Task: estimate the HSE06@PBE result for demicheleite-(I) (BiIS) (uniaxial strain ∥ [100]: -4.5%, transverse dimensions constant).
Answer: calculated band gap 2.43 eV
Experimentally, unstrained BiIS (Pnma) has an optical gap of 1.56 eV (light polarised E parallel to c).

Q: What does DFT (PBEsol) give for rutile F2Zn in No. 136?
A: The density is 4.930 g/cm³, the mean distance to the nearest neighbour is 2.027 Å, the lattice constant a is 4.718 Å, the lattice constant c is 3.128 Å and the mean distance from the Zn site to its 6 nearest neighbours is 2.036 Å.
Measurements on it find a density of 4.95 g/cm³ (rutile, 296 K, X-ray density) and a = 4.715, c = 3.131 Å.

Q: What does DFT-LDA give for Cr3STi3 in No. 8 (+2.4% equibiaxial strain in (010), other strain components zero)?
A: The mean distance to the nearest neighbour is 2.309 Å, the shortest distance from Ti to its first shell of neighbours is 2.399 Å and the longest distance from Ti to its first shell of neighbours is 3.141 Å.

Q: What does DFT-LDA give for CdMgS2 in No. 156 (uniaxially strained by -2% along [11-20])?
A: The calculated smallest direct gap is 1.681 eV.

Task: estimate the r2SCAN+rVV10 result for bcc V (pressurized to 10 GPa).
Answer: volume 12.6 Å³ per atom
Experiment gives V (Im-3m) at ambient pressure a volume of 13.85 Å³/atom (diffraction).

Q: What does RPBE give for a 2D sheet of HfSeTe (under an in-plane biaxial strain of +0.75%)?
A: The energy relative to the unstrained cell is 0.647 meV/atom and the mean in-plane stress, positive in tension is 0.436 N/m.

Task: estimate the DFT (PBE) result for Ba2LaO6Ta in No. 225.
Answer: density 6.868 g/cm³, mean distance to the nearest neighbour 2.259 Å, lattice constant a 8.741 Å and mean distance from the La site to its 6 nearest neighbours 2.366 Å

Q: What does PBE+U give for Al2CoO4 in No. 227?
A: The lattice constant a is 8.179 Å.
As measured, it has a = 8.103 Å (spinel, polycrystal).

Task: estimate the MACE-MPA-0 (machine-learned potential) result for MnO6V2 in No. 12 (pressurized to 8 GPa).
Answer: volume 11.0 Å³ per atom

Task: estimate the PBE+D3(BJ) result for HfZrSe4 in P-3m1.
Answer: lattice constant a 3.727 Å, lattice constant c 12.12 Å, density 6.673 g/cm³, mean distance to the nearest neighbour 2.676 Å, shortest distance from Zr to its first shell of neighbours 2.683 Å and longest distance from Zr to its first shell of neighbours 2.683 Å

Q: What does DFT (PBEsol) give for MnS in No. 36 (uniaxially strained by +1% along [001])?
A: The lattice constant a is 3.805 Å, the lattice constant b is 6.380 Å, the lattice constant c is 6.384 Å, the density is 3.729 g/cm³, the mean distance to the nearest neighbour is 2.315 Å and the shortest distance from Mn to its first shell of neighbours is 2.315 Å.
Experiment gives unstrained MnS (Fm-3m) a density of 4.04 g/cm³ (293 K).

Task: estimate the DFT (PBEsol) result for Be3Mn in No. 221.
Answer: density of states within about 0.2 eV of the Fermi level 0.471 states/eV per atom, mean Fermi velocity 3.205 10⁵ m/s, spin polarisation near the Fermi level 48.27 % and largest spin moment on one atom 1.031 μB